crystal	space group	case	method	result	observed
AlAgF6	R-3	-3% uniaxial strain parallel to [0001]	r²SCAN	unit-cell edge length a 4.971 Å; lattice constant c 13.13 Å; D_calc 4.412 g/cc; mean distance to the closest neighbouring atom 1.840 Å; minimum first-shell distance around F 1.804 Å; longest center-to-vertex distance in the F coordination polyhedron 1.804 Å	-
C18H12N2O2	P-1	-	HSE06+D3(BJ)	calculated band gap Eg 1.9 eV	C18H12N2O2 (P-1): optical gap = 2.1 eV (film, UV-Vis absorption onset)
BaSrPt2Sn6	Amm2	-	HSEsol	V/N 26 Å^3/atom	-
rock-salt SnTe	Fm-3m	-1.6% uniaxial strain along [001]	r²SCAN	ΔE vs. the undeformed cell 3.529 meV per atom; uniaxial stress (tension positive) -2.232 GPa	-
Cd4BeS5	I-4m2	-	GGA-PBEsol	D_calc 4.597 g/cc; mean distance to the closest neighbouring atom 2.416 Å; unit-cell edge length a 3.927 Å; lattice constant c 28.99 Å; Be-site bond length averaged over the 4 nearest neighbours 2.208 Å	-
Y3PdNiCuAl3	P-6	-	r²SCAN	V/N 19 Å^3/atom	-
TiW2O8	P-3m1	-	LDA	calculated direct band gap 2.566 eV	-
Zn3GeS2Se2	Cmmm	-	PET-OMat-S (machine-learned potential)	enthalpy of formation -0.4 eV atom⁻¹	-
Ti5Ir3	Im-3m	-	vdW-DF	calculated band gap Eg 0.0 eV	-
Pb2Cu2ZnO2S2	I4/mmm	-	GGA-PBEsol	incompressibility 94 GPa	-
GeSe2 (germanium diselenide)	Fdd2	-	HSE06	calculated band gap Eg 2.6 eV	GeSe2 (amorphous, glass): optical gap = 2.24 eV (approximate)
TaSn4S6Se4	P3m1	-	r²SCAN+rVV10	V/N 24 Å^3/atom	-